Calculated properties

Crystal & Space group & System & Method & Result & lab value \\
\hline
hexagonal Al$_{4}$SiC$_{4}$ & - & +1% uniaxial strain along [1-100] & PBE0 & calculated E$_{g}$^dir 3.343 eV; energy relative to the unstrained structure 1.167 meV atom⁻¹; applied uniaxial stress (σ > 0 for tension) 3.357 GPa & unstrained Al4SiC4 (hexagonal wurtzite-type Al4SiC4, P63mc): smallest direct gap = 3.2 eV (phase modulated spectroscopic ellipsometry) \\
CdZnTe2 & Pmm2 & +1% biaxial strain in the (001) plane & GW (G0W0 from r2SCAN) & calculated E$_{g}$^dir 1.883 eV & - \\
GaAl$_{2}$SbAs$_{2}$ & Imm2, #44 & - & HSE06 & calculated E$_{g}$^dir 1.724 eV & - \\
Pb$_{3}$Zn$_{2}$STe$_{4}$ & Cm, #8 & - & evGW0@r2SCAN & calculated E$_{g}$^dir 1.335 eV & - \\
Cs2Te & Fm-3m & - & HSE06 & calculated E$_{g}$^dir 2.992 eV & Cs2Te (Pnma): band gap = 3.2 eV (p-type) \\
Ca6SnO8 & Fm-3m & at 4.5 GPa & r2SCAN & calculated E$_{g}$^dir 3.989 eV & - \\
CaWSe$_{4}$ & I4$_{1}$/a, #88 & - & LC-ωPBE+SOC & calculated E$_{g}$^dir 5.538 eV & - \\
HfZrSnS$_{6}$ & R3, #146 & at 0.5 GPa & rVV10 & calculated E$_{g}$^dir 0.896 eV & - \\